Within r2SCAN meta-GGA, Co$_2$CaSiSb (Fmm2) is found to have a lattice parameter along the a axis of 5.625 Å, a length of lattice vector b of 5.628 Å, a lattice constant c of 10.76 Å, a density ρ of 6.003 g/cm3, a nearest-neighbor distance averaged over all atoms of 2.460 Å and a mean bond length at the Sb site for 4-fold coordination of 2.484 Å. Within r2SCAN meta-GGA, ZnSnO3 (C2/m) is found to have a lattice parameter along the a axis of 12.83 Å, a length of lattice vector b of 3.226 Å, a lattice constant c of 6.079 Å, a density ρ of 6.320 g/cm3, a nearest-neighbor distance averaged over all atoms of 1.959 Å and a conventional unit cell angle β of 104.2 degrees. Within GGA-PBEsol, Sr2RhZn (Amm2) is found to have a ρ(300 K) of 23.1 μΩ-cm. Within GGA-PBEsol, Zn2SSe (P-4m2) is found to have a frequency of the lowest Γ-point optical mode (negative values denote imaginary frequencies) of 61.09 1/cm. Al$_5$In$_2$As$_4$Sb$_3$ (R3m) was studied in optB88-vdW, where its calculated VBM–CBM gap equals 0.00 eV. LiNaTe (P4/nmm) was studied in HSE06 hybrid DFT, where its calculated direct band gap equals 3.054 eV. Ca$_2$O$_2$Cl$_3$ (C2/m) was studied in GGA-PBEsol, where its density of states within about 0.4 eV of the Fermi energy equals 0.431 states/eV per atom. ScNbS4 (C2/m) was studied in LC-ωPBE, where its calculated VBM–CBM gap equals 5.92 eV. TaTiCN (R-3m) was studied in HSE06 hybrid DFT, where its calculated VBM–CBM gap equals 0.00 eV. Cd$_3$Zn$_2$SSe$_4$ (Imm2) (-0.75% (001) biaxial strain) was studied in GGA-PBEsol, where its ΔE vs. the undeformed cell equals 0.506 meV atom⁻¹ and its ⟨σ$_∥$⟩ (tension positive) equals -0.435 GPa. RhCoTa$_{10}$ (I4/mmm) was studied in r2SCAN meta-GGA, where its density ρ equals 16.05 g/cm3, its nearest-neighbor distance averaged over all atoms equals 2.789 Å, its lattice parameter along the a axis equals 4.575 Å, its lattice constant c equals 19.49 Å, its mean bond length at the Rh site for 8-fold coordination equals 2.747 Å and its mean bond length at the Co site for 8-fold coordination equals 2.747 Å. Within r2SCAN meta-GGA, AlGaSe$_3$ (R3c) is found to have an enthalpy of formation of -0.70 eV atom⁻¹. Within vdW-DF2, Li6NO5I (F-43m) (remark: without LO-TO splitting) is found to have a highest phonon wavenumber at q = 0 (without LO–TO splitting) of 803 1/cm. Within HSE06 hybrid DFT, SnAuHf$_4$N$_2$ (P-6m2) is found to have a density of states within about 0.2 eV of the Fermi energy of 0.297 states/eV per atom. Nb$_3$TaAs$_2$P$_2$ (Cm) (-3.6% (001) biaxial strain) was studied in N12, where its ΔE vs. the undeformed cell equals 47.05 meV atom⁻¹ and its ⟨σ$_∥$⟩ (tension positive) equals -13.25 GPa. PtPdNi2Si2 (P3m1) was studied in r2SCAN meta-GGA, where its (ρλ)_c equals 12.16 10⁻¹⁶ Ω m². PtPdSe$_2$ (Pmmm) was studied in GGA-PBEsol, where its bulk modulus B$_0$ equals 105 GPa. cubic Na3Sb (Fm-3m) (+1.5% biaxial strain in the (001) plane) was studied in rMGGAC, where its calculated VBM–CBM gap equals 1.46 eV. In experiments on Na3Sb (hexagonal, P63/mmc), the band gap is 1.1 eV (n-type photocathode). Within MS0, RhNiF$_6$ (R-3) (-1.2% (0001) biaxial strain) is found to have a largest local spin magnetic moment μ$_{spin}$ of 1.794 μ_B. Cs2Y2S3Te (P3m1) (-1.5% biaxial strain in the (0001) plane) was studied in LDA (VWN), where its calculated direct band gap equals 1.272 eV. Within GGA-PBEsol, Al$_2$InScN$_4$ (R-3m) (at a pressure of 2.5 GPa) is found to have a frequency of the lowest Γ-point optical mode (negative values denote imaginary frequencies) of 118.5 1/cm and a κ$_{lat}$ ⊥ c at 300 K of 15.17 W/mK. Within HSE06 hybrid DFT, spinel Mg$_2$GeO$_4$ (uniaxial strain ε = +1.5% along [001]) (remark: without LO-TO splitting) is found to have a highest phonon wavenumber at q = 0 (without LO–TO splitting) of 778 1/cm. Experiment gives unstrained Mg2GeO4 (Fd-3m) a highest zone-centre phonon of 777 cm⁻¹ (powder, Raman). AlGaCuAu (Cmme) was studied in HSE06 hybrid DFT (remark: doubtful: it includes the strain energy of another functional's geometry), where its enthalpy of formation equals -0.14 eV atom⁻¹. Ba2CdB2O6 (C2/m) was studied in PET-OMat-S (machine-learned potential), where its cell volume per atom equals 14.3 Å^3/atom. Sn$_3$TiTe$_3$S$_5$ (Pm) was studied in HSE06 hybrid DFT, where its calculated VBM–CBM gap equals 0.00 eV. ScAg3As2O8 (C2/m) (+1% uniaxial strain along [010]) was studied in TM, where its cell volume per atom equals 13.4 Å^3/atom. Within SevenNet-0 (machine-learned potential), Cr$_2$Ti$_3$ (R-3m) (remark: doubtful: it relaxed to a cell whose proportions differ from the given one's by over 8%) is found to have a Hill shear modulus of 22.17 GPa, a VRH Young's modulus of 62.82 GPa, an elastic modulus C$_{11}$ of 169.0 GPa, an elastic modulus C$_{12}$ of 128.9 GPa, an elastic modulus C$_{13}$ of 85.60 GPa and an elastic modulus C$_{33}$ of 196.1 GPa. Cu$_5$Ag$_2$ (I4/mmm) was studied in rMS-RPBEl (remark: doubtful: it includes the strain energy of another functional's geometry), where its enthalpy of formation equals 0.06 eV atom⁻¹. post-perovskite MgGeO$_3$ (Cmcm) (uniaxial strain ε = +2.25% along [010]) was studied in r2SCAN meta-GGA, where its static dielectric constant equals 23.7. In experiments on unstrained MgGeO3 (Pbca), the static permittivity is 6.8 (polycrystal, microwave dielectric measurement). Within GGA-PBEsol, Zr$_3$TiN$_4$ (Pmmm) is found to have a ρ(300 K) of 17.0 μΩ-cm. Within GGA-PBEsol, AlGaP$_2$ (P-4m2) (+1% (001) biaxial strain) is found to have a ΔE vs. the undeformed cell of 1.567 meV atom⁻¹ and a ⟨σ$_∥$⟩ (tension positive) of 1.292 GPa. Co2HfSi2 (I4/mmm) (+1.5% biaxial strain in the (100) plane) was studied in r2SCAN+rVV10, where its density of states within about 0.2 eV of the Fermi energy equals 0.417 states/eV per atom, its ΔE vs. the undeformed cell equals 6.809 meV atom⁻¹ and its ⟨σ$_∥$⟩ (tension positive) equals 5.505 GPa.